| Formula | Symmetry | expt. | Method | Remark | Result |
|---|---|---|---|---|---|
| YMgB5O10 | P21/c | - | r²SCAN shifted to the HSE06 gap | - | long-wavelength index of refraction 1.70; high-frequency relative permittivity 2.89; RI at 589 nm 1.71; double refraction at long wavelengths 0.025; birefringence (λ = 589 nm) 0.026; reciprocal dispersive power 82 |
| Pd2Cu5Ag | I4/mmm | - | DFT-r2SCAN | - | lightness (L*) 83; a* coordinate in CIELAB color space 2; CIE 1976 b* coordinate 6; CIELAB chroma 6 |
| C6H6ClNO2 | P21/m | volume = 11.04 Å³/atom (293 K, diffraction) | r²SCAN+rVV10 | - | cell volume per atom 10.5 Å^3/atom |
| Ni$_8$SbP$_2$ | No. 12 | - | DFT-r2SCAN | - | hyperbolic window width 0.00 eV; avg. Im ε$_{inter}$ for λ from 800 to 2500 nm 36 |
| Bi$_3$TeSe$_3$ | No. 11 | - | r²SCAN+rVV10 | - | intraband plasma frequency 4.12 eV; root-mean-square Fermi velocity 7.81 ×10⁵ m/s; resistivity–mean free path product (ρλ) 26.6 ×10⁻¹⁶ Ω m²; ħω_p,min 1.00 eV; max. plasma freq. 5.61 eV; product of resistivity and electron mean free path along the most favourable axis 16.0 ×10⁻¹⁶ Ω m² |
| Ba$_3$TiMo$_2$O$_9$ | No. 5 | - | r²SCAN+U shifted to the HSE06 gap | - | refractive index at 589 nm for light polarized at 39° to a 1.08; refractive index at 589 nm for light polarized along b 2.19; refractive index n for 589 nm light polarised at 38° to the c axis 2.29 |
| Rb$_2$Mn$_3$O$_4$ | No. 15 | - | r²SCAN+U | - | hull distance 0.0 meV atom⁻¹; mass per unit volume 4.47 g/cm³ |
| Ca$_2$Au$_3$Al | No. 8 | - | DFT-r2SCAN | - | average QTAIM charge of Ca 1.43 e; average QTAIM charge of Au -1.43 e; average QTAIM charge of Al 1.43 e |
| Pd$_4$Pt$_5$Zn$_4$ | No. 87 | - | DFT-r2SCAN | metallic, and in good metals electrons carry most of the heat | K/G 3.42; longitudinal acoustic velocity 4.34 km/s; shear-wave speed c$_s$ 1.99 km/s; average sound velocity 2.24 km/s; Θ$_D$ 273 K; minimum phonon thermal conductivity 0.78 W m⁻¹ K⁻¹ |
| sodium aluminum hydride | No. 63 | - | DFT-r2SCAN | - | m$_e$*[001] 0.74 m₀; electron effective mass along b 0.94 m₀; electron effective mass along the a axis 1.2 m₀ |
| Ag$_9$InGa$_2$ | No. 123 | - | DFT-r2SCAN | - | B$_0$ 95 GPa |
| BaSr4Ir | C2/c | - | DFT-r2SCAN | - | NN Sr–Ir separation 2.88 Å; NN Ba–Sr separation 4.36 Å |